First-principles data

crystal  symmetry  case  functional  remark  result  expt.
Mn₂GeSe₄  I-42m  -  r²SCAN  doubtful: it relaxed to a cell whose proportions differ from the given one's by over 8%  calculated smallest direct gap 2.101 eV  -
hexagonal Laves phase Cr₂Ta  -  -  LDA  doubtful: it includes the strain energy of another functional's geometry  formation energy -0.07 eV per atom  Cr2Ta (Fd-3m): formation enthalpy -27 kJ/mol (at 298 K, from earlier thermochemical measurements)
VMg₃O₄  Cmmm  -  r²SCAN  doubtful: two programs disagree under PBEsol  largest spin moment on one atom 2.536 μB  -
In₂Pd₂AgNi  P3m1  +1% equibiaxial strain in (11-20)  PBEsol  -  volume 16.1 Å³ per atom  -
NbCrSr₂O₆  C2/m  spins antiparallel between neighbouring (001) planes  r²SCAN  -  net magnetic moment 0.00 μB per atom  -
Bi₂ZrHf₃P₂  P3m1  -  PET-OMat-S (machine-learned potential)  -  shear modulus (Hill average) 52.26 GPa; Young's modulus (Hill average) 135.4 GPa; elastic constant C11 155.5 GPa; elastic constant C12 82.21 GPa; elastic constant C13 85.72 GPa; elastic constant C33 179.3 GPa  -
TiZrHfN₂  Cm  -  AM05  -  density of states within about 0.2 eV of the Fermi level 0.438 states/eV per atom  -
Ag₆TaSb  P4/mmm  -  TM  -  formation energy 0.27 eV per atom  -
Al₂Bi₃ScO₉  C2/m  -  MACE-MPA-0 (machine-learned potential)  -  volume 12.2 Å³ per atom  -
RbCl3  R-3m  on the lattice of KCl3  HSE06  -  calculated smallest direct gap 4.321 eV  -
Zr₈C₄O  P-4m2  -  SevenNet-0 (machine-learned potential)  -  formation energy -0.95 eV per atom  -
MgWN2  P63/mmc  +2% biaxial strain in the (0001) plane  HSE06  -  volume 9.9 Å³ per atom  -